First-principles data

V2CO (I41/amd), on the lattice of Ti2CO; HSE06 hybrid DFT; N(E) within ~0.2 eV of EF: 0.621 states/eV per atom
ScCo2Sn (Fm-3m, cubic); DFT-LDA; N(E) within ~0.2 eV of EF: 0.468 states/eV per atom; average Fermi velocity: 3.556 10⁵ m/s; spin polarization near EF: 56.67 %; largest on-site spin moment: 0.588 μ_B; vs lab value: ordered moment = 0.55 μB (for Co, magnetization at 5 K)
LaHTeSe (Pm); HSE06 hybrid DFT; cell volume per atom: 27.5 A^3/atom
Al4AsSb3 (I-42m, tetragonal); PET-OMat-S (machine-learned potential); elastic-constant Debye temperature TD: 299.5 K
In2SrF4 (I4/mmm); vdW-DF2; mh* (harmonic average over directions): 1.534 mₑ; Hill shear modulus: 12.87 GPa; modulus of elasticity (Hill average): 31.31 GPa; c11: 49.22 GPa; c12: 24.97 GPa
ZrAgAl2 (P4/mmm, tetragonal); GGA-PBEsol; N(E) within ~0.2 eV of EF: 0.384 states/eV per atom; average Fermi velocity: 5.793 10⁵ m/s; Hill shear modulus: 64.59 GPa; modulus of elasticity (Hill average): 163.2 GPa; c11: 184.8 GPa; c12: 82.07 GPa
TaMoB2 (Amm2, orthorhombic); OFR2; ΔHf: -0.68 eV atom⁻¹
beta-WSnO4; GGA-PBEsol; lowest zone-center optical phonon frequency (negative if imaginary): 44.85 cm-1